Benchmark for bcc Cr

C44: measured: 100.8 GPa (single crystal, 300 K) | calculated: revPBE+D3 114 GPa; BLYP 79 GPa; DFT-r2SCAN 99.33 GPa; optB88-vdW 92.6 GPa; MEAM (force field) 131.3 GPa; DFT-PBEsol 105.2 GPa; DFT (LDA) 97.84 GPa; DFT-PBE 98.77 GPa; r2SCAN+D4 110 GPa; vdW-DF-cx 102 GPa; r2SCAN+D3 111 GPa; MS2 126 GPa; vdW-DF3-opt2 98.9 GPa; HSEsol 113 GPa
Longitudinal speed of sound: measured: 6.608 km/s (polycrystal, 293 K); 6.61 km/s (at 293 K) | calculated: DFT-r2SCAN 7.734 km/s; PET-OMat-S (machine-learned potential) 6.957 km/s; DFT-PBE 7.575 km/s; MS2 7.01 km/s; vdW-DF-cx 7.27 km/s; rVV10 7.27 km/s; PBE+D3 7.29 km/s; RPBE 6.51 km/s; DFT-PBEsol 7.73 km/s; DFT (LDA) 7.766 km/s; vdW-DF2 6.71 km/s; PET-MAD-S 1.6 (machine-learned potential) 6.518 km/s; AM05 7.74 km/s; revPBE 6.63 km/s
Grüneisen parameter at 300 K: measured: 1.3 (from cV/beta extrapolated to 0 K); 0.9 (298 K, heat capacity taken from Debye model, expansion and bulk modulus); 1.5 (bcc); 1.19 | calculated: PET-OMAD-S (machine-learned potential) 1.921; DFT-r2SCAN 1.31; DFT-PBE 1.613; DFT-PBEsol 1.614
Lattice thermal conductivity at 300 K: measured: 90 W/(m K) (thermal conductivity, 300 K, highest-purity specimen); 93.7 W/(m K) (thermal conductivity, 300 K, bulk) | calculated: DFT-r2SCAN 290 W/(m K)
Density: measured: 7.14 g/cm³ (bcc, polycrystal, 293 K); 7.19 g/cm³ (wrought metal); 7.1 g/cm³ (bcc, 293 K) | calculated: DFT-PBE 7.34 g/cm³; DFT-PBEsol 7.762 g/cm³; DFT-r2SCAN 6.65 g/cm³
Cohesive energy: measured: 95 kcal/mol, or 4.12 eV per atom (bcc, heat of sublimation) | calculated: DFT-r2SCAN 3.49 eV/atom; DFT-PBE 4.12 eV/atom; r2SCAN+rVV10 3.75 eV/atom